DFT results

Be12 Co3 La2 Nb1 [P6/mmm, hexagonal] was studied in r2SCAN meta-GGA, where its volume equals 11.7 Å³ per atom.
Ba1 Ce1 O3 [R-3, rhombohedral] was studied in r2SCAN meta-GGA, where its volume equals 18.5 Å³ per atom. When Ba1 Ce1 O3 (Pnma) is measured, the volume is 17.02 Å³/atom (298 K, diffraction).
Within r2SCAN+rVV10, P2 S6 Si1 [R3, rhombohedral] is found to have a volume of 20.5 Å³ per atom.
Within HSE06+D3, Ge1 S1 Sb1 [Pnna, orthorhombic] is found to have a volume of 26.9 Å³ per atom.
HfW2O8 [C2/c] was studied in HSE06 hybrid DFT, where its volume equals 16.0 Å³ per atom.
Within r2SCAN meta-GGA, monazite-type ThSiO4 is found to have a volume of 12.4 Å³ per atom. When it is measured, the volume is 12.38 Å³/atom (diffraction).
In7 N8 Y1 [P3m1, trigonal] was studied in r2SCAN+rVV10, where its volume equals 15.8 Å³ per atom.
Sc4GeS3 [Pmmm] was studied in r2SCAN meta-GGA, where its volume equals 18.6 Å³ per atom.
CsGaOCl2 [Pbcm] was studied in HSE06 hybrid DFT, where its volume equals 28.0 Å³ per atom.
Al1 B1 Ni1 O4 [Pnma, orthorhombic] was studied in r2SCAN+U, where its volume equals 8.6 Å³ per atom.
Ca2 O4 Pb1 [Pbam, orthorhombic] was studied in r2SCAN+rVV10, where its volume equals 13.7 Å³ per atom. Experimentally, it has a volume of 13.73 Å³/atom (diffraction).
Within r2SCAN meta-GGA, F3 Nb2 O3 [C2/c, monoclinic] is found to have a volume of 15.6 Å³ per atom.